WHfS2Se2 (space group Pm, #6); r2SCAN+D3(BJ); average distance from the Hf site to its 6 nearest neighbors 2.593 Å
w-BN, -1.5% [0001] uniaxial strain; DFT (LDA); hole effective mass mh* harmonically averaged over directions 0.753 mₑ; strain energy 4.524 meV per atom; uniaxial tensile stress (negative in compression) -17.06 GPa
zirconium molybdenum carbide (Zr3MoC4) (space group C2/m, #12); DFT (PBEsol); DOS near EF (about ±0.2 eV) 0.351 states/eV per atom
scandium aluminum gallium nitride (Sc2AlGaN4) (space group P-1, #2), P-1 site ordering, fraction of unlike pairs = 60%; PET-OMat-S (machine-learned potential); ΔE vs. Cm order -0.382 meV per atom
lead titanium hafnium oxide (Pb2TiHfO6) (space group Amm2, #38); DFT (PBEsol); average nearest-neighbor distance 2.041 Å; a 4.029 Å; unit-cell parameter b 8.003 Å
L12 LaPd3 (space group Pm-3m, #221); DFT (PBEsol); lowest optical phonon frequency at Γ (imaginary shown as negative) 103.1 cm-1
gallium aluminum oxide (GaAlO3) (space group R32, #155), biaxially strained by +0.5% in the (0001) plane; DFT (PBEsol); lowest optical phonon frequency at Γ (imaginary shown as negative) 187.8 cm-1; ε∞ (isotropic average) 3.795; long-wavelength index of refraction (isotropic average) 1.948; optical anisotropy Δn (ne − no) -0.031
VSeTe (space group P-6m2, #187), P-6m2 site ordering, fraction of unlike pairs = 5%; DFT (LDA); DOS near EF (about ±0.4 eV) 0.624 states/eV per atom; spin polarization near the Fermi level -18.25 %; maximum site-projected spin moment 1.008 μB; configurational energy relative to the ordered P-6m2 structure containing 30% unlike pairs -8.050 meV per atom
TaNbRu2 (space group P4/mmm), -1.2% biaxial strain in the (001) plane; PET-OMat-S (machine-learned potential); lowest optical phonon frequency at Γ (imaginary shown as negative) 104.9 cm-1
lithium silicide (LiSi) (space group Immm, #71); DFT (r2SCAN); atomic volume 19 Å³ per atom; vs expt.: LiSi (I41/a): volume = 15.70 Å³/atom (293 K, diffraction)
PtCu2Al (space group R-3m); DFT (PBE); theoretical density 10.83 g/cm³; average nearest-neighbor distance 2.528 Å; a 4.219 Å; lattice parameter c 20.83 Å; average distance from the Pt site to its 14 nearest neighbors 2.783 Å
W3Mo5N8 (space group P3m1), +2.4% uniaxial strain along [0001], other dimensions held; DFT (r2SCAN); average nearest-neighbor distance 2.170 Å; shortest center-to-vertex distance in the N coordination polyhedron 2.135 Å; longest N bond length in the first coordination shell 2.304 Å